{"compound": "Bi₂NOF₁₁", "space_group": "P1, triclinic", "method": "r²SCAN+rVV10", "average volume per atom [Å³ per atom]": 14}
{"compound": "Fe2N", "space_group": "P-3m1", "method": "DFT (r2SCAN)", "average volume per atom [Å³ per atom]": 10, "experiment": "Fe2N (P-31m): volume = 9.75 Å³/atom (diffraction)"}
{"compound": "Cs₄Zn₂SnGeTe₈", "space_group": "Cc, monoclinic", "method": "r²SCAN+rVV10", "average volume per atom [Å³ per atom]": 40}
{"compound": "Ba₂Hg(BO₃)₂", "space_group": "Pbcn, orthorhombic", "method": "r²SCAN0", "average volume per atom [Å³ per atom]": 18}
{"compound": "ordered Ga₀.₂₅Al₀.₇₅Sb", "space_group": "I4̄2m, tetragonal", "method": "r²SCAN+rVV10", "average volume per atom [Å³ per atom]": 29}
{"compound": "Mg2RuH4", "space_group": "Cmcm", "method": "DFT (r2SCAN)", "average volume per atom [Å³ per atom]": 10, "experiment": "volume = 10.00 Å³/atom (diffraction)"}
{"compound": "Ti5Ge2N8", "space_group": "Cmmm", "method": "DFT (r2SCAN)", "average volume per atom [Å³ per atom]": 10}
{"compound": "YTaB₄", "space_group": "Pbam, orthorhombic", "method": "DFT (r2SCAN)", "average volume per atom [Å³ per atom]": 11}